Simulation summary

HSE06 gives Sc2InYN4 in R3m a calculated E_g (direct) of 2.632 eV.

HSE06 gives Ti2SiGeO8 in I-4m2 (on the lattice of Hf2SiGeO8) a calculated E_g (direct) of 3.848 eV.

mBJ predicts that vacancy-ordered double perovskite ZrCs2I6 has a calculated E_g (direct) of 2.365 eV.

GGA-PBEsol predicts that ordered Mg0.75Zn0.25Te in P-43m, no. 215 ((111) plane strained biaxially by +4.5%) has a calculated E_g (direct) of 1.363 eV.

DD-r2SCANH gives CuAuCs4As2 in C2/m, no. 12 a calculated E_g (direct) of 2.091 eV.

HSE06 gives NiAs-type MgTe in P63/mmc, no. 194 ((11-20) plane strained biaxially by +3%, remaining dimensions unchanged) a calculated E_g (direct) of 2.393 eV. Experiment gives unstrained MgTe (F-43m) a band gap of 3.6 eV.

HSE06 predicts that wurtzite GaP in P63mc, no. 186 ((10-10) plane strained biaxially by +1.5%) has a calculated E_g (direct) of 2.143 eV. As measured, GaP (P63mc) has a band gap of 2.19 eV (nanostructure, film, 10 K, photoluminescence excitation).

SCAN0 predicts that TlCs2Cl3 in Immm, no. 71 ((001) plane strained biaxially by -1.5%) has a calculated E_g (direct) of 6.043 eV.

HSE06 gives NiBaF6 in R-3m, no. 166 a calculated E_g (direct) of 3.895 eV.

GGA-PBEsol predicts that In2CaO4 in Cmcm, no. 63 ((100) plane strained biaxially by +1.5%, remaining dimensions unchanged) has a calculated E_g (direct) of 1.619 eV. When unstrained In2CaO4 (Pnma) is measured, the band gap is 3.2 eV (powder, approximate, RuO2-loaded photocatalyst).

GLLB-SC predicts that zinc-blende AlN (P = 6 GPa) has a calculated E_g (direct) of 6.621 eV. In the lab, AlN (F-43m) shows a smallest direct gap of 5.93 eV (film, spectroscopic ellipsometry).

GGA-PBEsol predicts that AlHfNbO6 in P-31c has a calculated E_g (direct) of 2.802 eV.

HSE06 predicts that ZnAgRbS2 in C2/c, no. 15 has a calculated E_g (direct) of 2.202 eV. Experiment gives ZnAgRbS2 (alloy, I4/mmm) a band gap of 2.05 eV (UV-vis diffuse reflectance).

revM11 predicts that PF5 in P63/mmc, no. 194 has a calculated E_g (direct) of 15.62 eV.

HSE06 predicts that Li3PS4 in P-43m has a calculated E_g (direct) of 2.735 eV.

HSE06 predicts that ordered ZnS0.6Se0.2Te0.2 in R3m, no. 160 has a calculated E_g (direct) of 1.182 eV and a hole conductivity effective mass (directional harmonic mean) of 0.321 m_0.

revM06 gives Ba2AlBiO6 in Fm-3m (on the lattice of Ba2ScBiO6) a calculated E_g (direct) of 2.317 eV.

DD-r2SCANH predicts that VRbBr6 in C2/m, no. 12 has a calculated E_g (direct) of 1.348 eV.

HSE06 gives CsLaS2 in P63/mmc (on the lattice of CsTbS2) a calculated E_g (direct) of 3.159 eV.

DD-RSH-CAM gives Ti3Pt3Sn2Si in P3m1 a calculated E_g (direct) of 1.617 eV.

revM06 predicts that Al5NP3As in R3m, no. 160 has a calculated E_g (direct) of 2.195 eV.

HSE06 gives ordered CdS0.5Se0.25Te0.25 in I-42m, no. 121 a calculated E_g (direct) of 1.571 eV.

r2SCANh predicts that Sb2Se2Te in R3m (-3% uniaxial strain along [0001]) has a calculated E_g (direct) of 0.576 eV.

HSE06 gives LaRbS2 in R3m, no. 160 a calculated E_g (direct) of 3.794 eV.